Formula  Symmetry  Case  Method  Remark  Result  observed
Al5Ge  Cmmm  neutral Ge vacancy, 36-atom cell  HSE06 hybrid DFT  -  mean density of states in a window of roughly ±0.4 eV centred on E_F 0.369 states/eV per atom  -
hexagonal Hf6FeIn2  No. 189  substitutional lead impurity at the indium site, 1 in 6  r²SCAN-L  -  mean density of states in a window of roughly ±0.4 eV centred on E_F 0.992 states/eV per atom  -
hexagonal Sc2AlN  No. 194  substitutional carbon impurity at the nitrogen site, 12.5% C  DFT-LDA  -  mean density of states in a window of roughly ±0.4 eV centred on E_F 0.604 states/eV per atom  -
monoclinic Ta4Te7S  No. 6  -  rev-vdW-DF2  doubtful: the cells may differ in a second way, such as a distortion that only some of them made, so their differences needn't come from the stated change  mean density of states in a window of roughly ±0.4 eV centred on E_F 0.554 states/eV per atom; mixing enthalpy with respect to R3m TaS2 and R3m TaTe2 -2.389 meV/atom  -
orthorhombic TiTaNi2Al2Si2  No. 25  -  DFT-LDA  -  mean density of states in a window of roughly ±0.4 eV centred on E_F 0.673 states/eV per atom  -
rock-salt CrN  Fm-3m  -  r²SCAN+rVV10  not the ground state  mean density of states in a window of roughly ±0.4 eV centred on E_F 0.500 states/eV per atom; spin polarization ratio near the Fermi energy 84.32 %; maximum local spin moment 2.603 μB  ordered moment 2.4 μB (for Cr, in the orthorhombic phase below the Néel point, by neutron diffraction)
triclinic Ti2CN  No. 2  neutral nitrogen-on-carbon antisite (site 1 of 2), 24-atom cell  DFT (PBEsol)  -  mean density of states in a window of roughly ±0.4 eV centred on E_F 0.330 states/eV per atom  -
In4Ga3AlSe8  P-42m  neutral Al-on-In antisite, 32-atom cell  HSE06 hybrid DFT  -  mean density of states in a window of roughly ±0.4 eV centred on E_F 0.094 states/eV per atom  -
ScZrCoZn  F-43m  Hf substituting for Zr, 12.5% Hf  HSE12s  -  mean density of states in a window of roughly ±0.4 eV centred on E_F 0.500 states/eV per atom; spin polarization ratio near the Fermi energy 8.92 %; total spin moment per cell 6.126 μB; maximum local spin moment 1.985 μB  -
tetragonal Co2ZrSi2  No. 139  substitutional gold impurity at the cobalt site, 1 in 10  v2-sregTM  -  mean density of states in a window of roughly ±0.4 eV centred on E_F 0.579 states/eV per atom  -
La4GeTe3  Cmmm  -  rev-vdW-DF2  -  mean density of states in a window of roughly ±0.4 eV centred on E_F 0.418 states/eV per atom  -
AlB2-type TiB2  P6/mmm  Nb substituting for Ti, 4.17% Nb  DFT (PBEsol)  -  mean density of states in a window of roughly ±0.4 eV centred on E_F 0.155 states/eV per atom  -